r2SCAN+SOC predicts that L21 GaMnCo2 (-2% isotropic strain within the (111) plane) has a calculated band-gap energy of 0.0 eV. In the lab, unstrained GaMnCo2 (Fm-3m) shows a band gap of 0 eV (a metal, no gap).

HSE12 predicts that Au2K2SeS (#26) has a calculated band-gap energy of 3.2 eV.

r2SCAN+SOC gives Al3La (#59) a calculated band-gap energy of 0.0 eV.

HISS+SOC predicts that Ba2Al4Si3Ge (P-4m2) has a calculated band-gap energy of 0.0 eV.

SCAN gives Ga2InZr (#119) a calculated band-gap energy of 0.0 eV.

HSE gives monoclinic Cu2GeS3 (Cc) (+1% biaxial strain in the (010) plane) a calculated band-gap energy of 1.3 eV. Measurements on unstrained Cu2GeS3 (Cc) find a band gap of 1.59 eV (exciton photoluminescence).

GAM gives SiGe4C (P3m1) a calculated band-gap energy of 0.0 eV.

LDA predicts that TaWS2Se2 (P3m1) (+3% biaxial strain in the (0001) plane, other dimensions held) has a calculated band-gap energy of 0.0 eV.